DFT results

| Crystal | Symmetry | Case | Theory | Remark | Result | lab value |
|---|---|---|---|---|---|---|
| NO3Sr2Ta | Cmcm | under biaxial strain of -3.6% in the (010) plane | PBEsol | doubtful | static k value 83.0 | - |
| Cu2Ga3La | P6/mmm | - | PBEsol | - | lowest zone-center optical phonon frequency (negative if imaginary) 78.81 cm^-1 | - |
| Hf3S3Se2Te | P3m1 | under biaxial strain of +2.25% in the (0001) plane, other dimensions fixed | HISS | - | theoretical energy gap 0.43 eV | - |
| L10 PtV | - | under biaxial strain of +4.5% in the (100) plane | PET-OMat-S (machine-learned potential) | - | ΔE vs. the undeformed cell 85.70 meV per atom; average in-plane stress (tensile positive) 19.79 GPa | - |
| Ge3Sc4Si | Cm | - | PET-OMAD-S (machine-learned potential) | - | bulk modulus B0 95 GPa | - |
| BeCdO2 | I-42d | at 12 GPa | r2SCAN+rVV10 | - | volume per atom 9.5 Å3/atom | - |
| BiGaSe2 | C2/m | - | HSE06 | - | theoretical energy gap 0.00 eV | - |
| GeSi3 | P-4m2 | - | HSE06 | - | theoretical energy gap 0.96 eV | - |
| BBrClI | P21/m | at p = 1 GPa | HSE06+D3 | - | theoretical energy gap 4.29 eV | - |
| wulfenite (lead(II) molybdate) | I41/a | - | r2SCAN | - | volume per atom 15.0 Å3/atom | volume = 14.90 Å³/atom (diffraction) |
| AlSe4W | Cmmm | - | HSE06 | - | N(E) within ~0.4 eV of EF 0.458 states/eV per atom; largest normal-mode wavenumber at the simulation cell's Brillouin-zone center 366.6 cm^-1 | - |
| Co4NbSi4Ta3 | P-43m | - | LDA | - | volume per atom 14.2 Å3/atom | - |
| InNbO4 (indium niobate) | P2/c | at p = 8 GPa | MGGAC | - | theoretical direct band gap 4.286 eV | - |
| SbSc2 | P4/nmm | - | HSE06 | - | N(E) within ~0.4 eV of EF 0.648 states/eV per atom | - |
| InNiSn | Ima2 | lattice parameters set to AgInSn values | r2SCAN | - | theoretical energy gap 0.00 eV | - |
| LiBa4AgC2O10 | I-42m | - | PBEsol | without LO-TO splitting | highest Γ-point phonon frequency 1415 cm^-1 | - |
| Mg4OP2 | I4/mmm | - | TPSS | - | conduction-band effective mass 0.32 mₑ | - |
| BaGaSi | P-6m2 | - | PBEsol | - | volume per atom 25.8 Å3/atom | - |
| HfSe2SnTe2 | P-3m1 | [0001] axis strained uniaxially by -2.4% | HSE06+D3(BJ) | - | theoretical energy gap 0.00 eV | - |
| Ba2Cu2O3 | C2/m | - | HSE06 | - | theoretical energy gap 3.55 eV | - |
| Ba2O3Pd | Immm | - | r2SCAN+rVV10 | - | volume per atom 17.3 Å3/atom | volume = 17.39 Å³/atom (diffraction) |
| AsBi2Ca4SbZn2 | Cm | - | HSE06 | - | theoretical direct band gap 0.797 eV | - |
| zinc-blende HgSe | F-43m | - | PET-OMat-S (machine-learned potential) | - | volume per atom 30.8 Å3/atom | volume = 28.15 Å³/atom (diffraction) |
| Rh2ZnIn | P4/mmm | +1% biaxial strain in the (110) plane | mBEEF | - | volume per atom 15.0 Å3/atom | - |